compound & symmetry & system & functional & result & experiment \\
\hline
Ca$_{3}$Os$_{4}$Si$_{4}$ & I4/mmm, tetragonal & - & r2SCAN & magnetization M 0.00 μ_B/atom & - \\
copper(I) perrhenate & Fd$\bar{3}$m, cubic & - & r2SCAN & compression modulus 90 GPa & CuReO4 (I41cd): bulk modulus 26 GPa (295 K, synchrotron X-ray diffraction in a diamond anvil cell with helium) \\
Sc$_{2}$ReSi$_{2}$ & Immm, orthorhombic & - & r2SCAN & modulus of rigidity 71 GPa; modulus of elasticity in tension 184 GPa & - \\
WB$_{2}$O$_{6}$ & P2/c, monoclinic & - & r2SCAN & average volume per atom 11.8 Å3/atom & - \\
ordered Hf$_{0.5}$Zr$_{0.5}$O$_{2}$ & Pc, monoclinic & - & r2SCAN & modulus of rigidity 112 GPa; modulus of elasticity in tension 286 GPa & - \\
Li7NbO6 & R3 & - & HSE06 & formation enthalpy -2.22 eV atom⁻¹ & - \\
Mg$_{6}$SbPN$_{2}$ & P4/mmm, tetragonal & - & r2SCAN & average volume per atom 15.3 Å3/atom & - \\
NdNiSb2 & P4/nmm & (101) surface & RPBE & adsorption energy of atomic hydrogen at the GGA-RPBE level -0.39 eV; energy of adsorption of OH (GGA-RPBE) -1.03 eV; RPBE adsorption energy difference ΔE_H − ΔE_OH 0.64 eV & - \\
ZnBeO2 & P41212 & - & HSE06 & calculated band gap E$_{g}$ 4.59 eV & - \\
Zn$_{2}$GaAlAs$_{2}$S$_{2}$ & Pm, monoclinic & - & r2SCAN & hydrogenic donor binding energy 20.1 meV; effective donor Bohr radius a$_{D}$ 34.6 Å; total (electronic + ionic) dielectric constant ε$_{0}$ for screening of a point charge 10.3 & - \\
Ce$_{8}$Pt$_{2}$ZrO$_{20}$ & C2/m, monoclinic & - & r2SCAN+U & average volume per atom 13.2 Å3/atom & - \\
Pt2PbTe & R3m & - & r2SCAN & crystallographic density D$_{x}$ 12.62 g/cm^3; cohesion energy 4.35 eV atom⁻¹; N(E$_{F}$) 0.526 per eV per atom & - \\
SiBCP & Pmm2, orthorhombic & - & TASK & calculated smallest vertical gap minus fundamental gap at the TASK level 0.10 eV & - \\
Cs$_{3}$Ge$_{13}$Si$_{4}$ & Fd$\bar{3}$m, cubic & - & r2SCAN & average volume per atom 24.6 Å3/atom & - \\
Lu$_{16}$Ti$_{15}$SbO$_{56}$ & R$\bar{3}$m, rhombohedral & - & HSE06 & calculated band gap E$_{g}$ 1.63 eV & - \\
Co$_{8}$OsO$_{4}$(SO$_{4}$)$_{7}$ & Pm, monoclinic & - & r2SCAN+U & decomposition energy (negative if stable) 27 meV per atom & - \\